L12 Ni3Ge [Pm-3m, #221], Ag at the Ge position (AgGe), sublattice concentration 1/8 by DFT (PBEsol) → substitution energy E_sub 2.66 eV
MgHgZnS3(010) [Imm2, #44], t_film = 8.0 Å by DFT (PBEsol) → ionization potential (IP) 5.83 eV
TlInTiF6 [Cm, #8], S at the F position (SF) (site 3 of 4), sublattice concentration 1/24 by hybrid DFT (HSE06) (remark: doubtful: a label or description may not fit the structure that was computed) → d_avg (doped site to nearest atom) 2.520 Å
Fe5B2(100) [Cmmm, #65], t_film = 7.2 Å by DFT (r2SCAN) → avg. NN distance rNN 2.066 Å, vertical distance between the film's topmost and bottommost nuclei 5.784 Å, minimum atomic pair distance r_min 1.757 Å
La3RhAl3Ge2 [P-62m, #189] by DFT (r2SCAN) → lattice parameter a 7.298 Å, cell length c 4.403 Å, mass density 6.098 g cm⁻³, avg. NN distance rNN 2.859 Å, minimum atomic pair distance r_min 2.718 Å
eta-uranium(VI) oxide(100), t_film = 5.2 Å by HLE16 → ionization potential (IP) 9.66 eV
Ti2NbMo3N6 [R3], B substituting for N (site 1 of 2), 1 in 24 by DFT (r2SCAN) → lattice parameter a 4.976 Å, cell length c 16.89 Å, average distance from the dopant site to its 6 nearest neighbors 2.196 Å, relative change in volume per atom 0.710 %
LiCu3TiTe4 [P-43m, #215] by hybrid DFT (HSE06) → calculated largest energy gap near the Fermi level 1.754 eV, calculated HOMO-LUMO gap 1.754 eV [lab value: band gap = 1.34 eV (powder, diffuse reflectance)]
L10 NiFe [P4/mmm], Nb substituting for Ni, 1 in 16 by DFT (PBEsol) → substitution energy E_sub 0.54 eV
IrRhZn4Si2 [P-6m2, #187] by PET-MAD-S 1.6 (machine-learned potential) → bulk modulus K 143 GPa
RhAl3 [P4_2/mnm, #136], neutral Rh-site vacancy (VRh), 32-atom host supercell by rev-vdW-DF2 → electronic density of states near the Fermi level (within about 0.4 eV) 0.240 states/eV per atom
Fe2Pd3Au(110) [P4/mmm, #123], t_film = 5.8 Å by DFT-LDA (remark: doubtful: it includes the strain energy of another functional's geometry) → specific surface energy 2.26 J m⁻²
CaCu4P2 [R-3m, #166], Si at the P position (SiP), sublattice concentration 1/8 by DFT (PBEsol) → substitution energy E_sub 0.70 eV
ScTeI [P3m1, #156], 2D slab, 2-layer-thick film by DFT-LDA (remark: doubtful) → ionization potential (IP) 4.81 eV
ordered In0.5Ga0.5S(001) [C2/c, #15], t_film = 11.9 Å by WC → specific surface energy 0.49 J m⁻²
K2Cd2STe2 [C2/m, #12] by hybrid DFT (HSE06) → lattice parameter a 14.83 Å, lattice constant b 4.568 Å, cell length c 8.316 Å